DFT results

- trigonal NbAsBr (space group #156): PBE+D3(BJ) volume 21.1 Å³/atom
- orthorhombic MnBi intermetallic (space group #63): revPBE magnetic moment per atom 1.85 μ_B/atom [experiment: MnBi (NiAs type, low-temperature phase, P63/mmc): saturation moment per atom 1.92 μB]
- hexagonal Fe$_{3}$SSe$_{2}$ (space group #187), -2.4% uniaxial strain along [1-100]: PBE D(E) averaged from about 0.4 eV below to about 0.4 eV above E$_{F}$ 1.065 states/eV per atom, spin polarisation near the Fermi level -35.35 %, largest single-site spin moment (m$_{max}$) 2.770 μB, energy difference ΔE with respect to the unstrained lattice 1.100 meV/atom, σ$_{uniaxial}$ (tensile > 0) -1.337 GPa
- Cu6SnPb (space group Pmm2): optB88-vdW calculated bandgap 0.00 eV
- tetragonal Zn$_{8}$SnSiGe$_{2}$ (space group #139): PET-OMat-S (machine-learned potential) bulk modulus B$_{0}$ 54 GPa
- tetragonal Sn$_{6}$S$_{3}$Se$_{2}$Te (space group #123): PBE cell length a 4.266 angstrom, unit-cell edge length c 18.06 angstrom, ρ 5.525 g/cc, mean nearest-neighbor separation 2.975 angstrom
- α-MoB2 (space group P6/mmm): LDA (remark: doubtful: differences from other cells or methods may come from unequal k-meshes, smearings or other settings; without LO-TO splitting) highest phonon wavenumber at q = 0 (without LO–TO splitting) 857 cm^-1
- Mg3FeF8 (space group Cmmm): HSE06 calculated bandgap 4.40 eV
- trigonal ordered MgS$_{0.5}$Te$_{0.5}$ (space group #156), -2% biaxial strain in the (0001) plane: PBEsol lowest ω$_{opt}$(Γ) (< 0 if imaginary) 24.94 cm^-1, mean clamped-ion dielectric constant 5.100, isotropically averaged refractive index n(λ → ∞) 2.258
- tetragonal InGa$_{4}$As$_{2}$Sb$_{3}$ (space group #119), +2.4% biaxial strain in the (001) plane, other dimensions held: PBEsol mean nearest-neighbor separation 2.618 angstrom, shortest Ga nearest-neighbour distance 2.562 angstrom, longest Ga bond length in the first coordination shell 2.669 angstrom
- trigonal Cu$_{2}$InGaO$_{4}$ (copper indium gallium oxide) (space group #164): SevenNet-l3i5 (machine-learned potential) lowest ω$_{opt}$(Γ) (< 0 if imaginary) 46.78 cm^-1
- rhombohedral MgHfO$_{3}$ (magnesium hafnium oxide) (space group #161): r²SCAN+rVV10 E$_{f}$ -3.49 eV/atom
- monoclinic TiPtS$_{4}$ (titanium platinum sulfide) (space group #10): PBE+D3(BJ) (remark: doubtful: the gap is so narrow that the bands may be inverted) directionally averaged hole effective mass (harmonic mean) 0.428 mₑ
- FeAl$_{2}$O$_{4}$ spinel, -1% uniaxial strain along [110]: PBE volume 9.8 Å³/atom [experiment: unstrained FeAl2O4 (Fd-3m): volume 9.69 Å³/atom (diffraction)]
- monoclinic Na$_{2}$RuO$_{3}$ (sodium ruthenium oxide) (space group #12): CHGNet 0.3.0 (machine-learned potential) volume 11.6 Å³/atom [experiment: Na2RuO3 (C2/c): volume 11.30 Å³/atom (diffraction)]
- trigonal B$_{2}$NP (space group #164): LDA D(E) averaged from about 0.2 eV below to about 0.2 eV above E$_{F}$ 0.288 states/eV per atom